Compound	Space group	Case	Method	Remark	Result	experiment
ordered Sc0.875In0.125N	#10	uniaxial strain ε = -1.2% along [001]	PBE	-	mean atomic volume 11.6 A^3/atom	-
L21 Co2MnGa	-	-	PBE	-	DOS within ~0.2 eV of E_F 0.588 states/eV per atom; average electron speed at the Fermi level 1.919 10⁵ m/s; spin polarisation of the electronic states near the Fermi level 67.75 %; largest local magnetic moment (spin contribution) 2.728 μB	ordered moment 3 μB (L21, for Mn)
Ta2Nb2CN3	#8	uniaxial strain ε = +1.5% along [100]	PBEsol	-	DOS within ~0.2 eV of E_F 0.319 states/eV per atom	-
HfW2TiO8	#10	-	r²SCAN	-	DOS within ~0.4 eV of E_F 0.520 states/eV per atom	-
TiRh2Al	P4/mmm	-	RPBE	without LO-TO splitting	highest phonon wavenumber at q = 0 (without LO–TO splitting) 293 cm^-1	-
h-TiAl2	-	uniaxial strain ε = -1.2% along [100]	PW91	-	DOS within ~0.2 eV of E_F 0.436 states/eV per atom	-
rock-salt HfC	#225	-	PBEsol	-	mean atomic volume 12.2 A^3/atom	-
TaSbSe5	I4mm	-	revTPSS	-	DOS within ~0.2 eV of E_F 0.429 states/eV per atom	-
ordered CdS0.5Se0.5	#156	-	PBEsol	-	total-energy difference E − E(ordered Pmc21) 4.084 meV/atom	-
Zr3Ag4Ge2	#189	biaxially strained by -1% in the (0001) plane	PBE	-	calculated band gap E_g 0.00 eV	-
κ-Co3AlC	Pm-3m	-	rev-vdW-DF2	without LO-TO splitting	highest phonon wavenumber at q = 0 (without LO–TO splitting) 665 cm^-1	-
ordered GeS0.5Se0.5	#11	uniaxial strain ε = -0.8% along [100]	GW (G0W0@PBE)	-	calculated band gap E_g 1.17 eV	unstrained GeS0.5Se0.5 (alloy, Pnma): band gap 1.28 eV (optical absorption)
PdSe	#225	-	PBE	-	DOS within ~0.2 eV of E_F 0.593 states/eV per atom; average electron speed at the Fermi level 9.333 10⁵ m/s; energy difference ΔE with respect to the P42/m phase 116.8 meV/atom	-
Rb	Im-3m	+3% uniaxial strain along [001]	r2SCAN+D3(BJ)	-	DOS within ~0.2 eV of E_F 0.821 states/eV per atom; average electron speed at the Fermi level 8.155 10⁵ m/s; strain energy -0.395 meV/atom; longitudinal stress in uniaxial tension (+) or compression (−) -0.021 GPa	-
β-BiI	C2/m	+1.5% uniaxial strain along [100]	r2SCAN+D3(BJ)	-	largest I–ligand distance in the first coordination shell 3.125 Å	-
Fe4CoPtNi4	#6	biaxially strained by +1.5% in the (001) plane	PBE	-	largest Ni–ligand distance in the first coordination shell 2.636 Å; lattice strain Δd/d_0 of the (001) planes -0.923 %	-
YAlP2	#156	-	PBE	-	heat of formation -0.74 eV/atom	-
CoNiSi4	P4/mmm	+0.75% uniaxial strain along [100]	SevenNet-0 (machine-learned potential)	-	strain energy 0.149 meV/atom; longitudinal stress in uniaxial tension (+) or compression (−) 0.494 GPa	-
HfTa2ZrSi4	#25	biaxially strained by -1% in the (001) plane	rev-vdW-DF2	-	mean atomic volume 17.0 A^3/atom	-
SnAu	P63/mmc	-	r2SCAN+SOC	-	heat of formation -0.01 eV/atom	formation enthalpy -30.5 kJ/mol (at 273 K, by metal solution calorimetry)
ordered In1.5Al0.5O3	#146	biaxially strained by -2.4% in the (10-10) plane	PBE	-	m_e* 0.20 m0	-
PbSnBi2	R3m	-	PBE+D3	doubtful: it includes the strain energy of another functional's geometry	heat of formation 0.19 eV/atom	-
AgNa2N	#123	-	PET-OMat-S (machine-learned potential)	-	elastic stiffness c44 7.15 GPa; ν_H 0.292; longitudinal wave speed c_L in a polycrystal 4.231 km/s; isotropic aggregate V_S 2.295 km/s; Debye characteristic temperature from elastic data 264.1 K	-
HfSi2O6	#5	biaxially strained by -0.8% in the (001) plane	PET-OMAD-S (machine-learned potential)	-	mean atomic volume 15.3 A^3/atom	-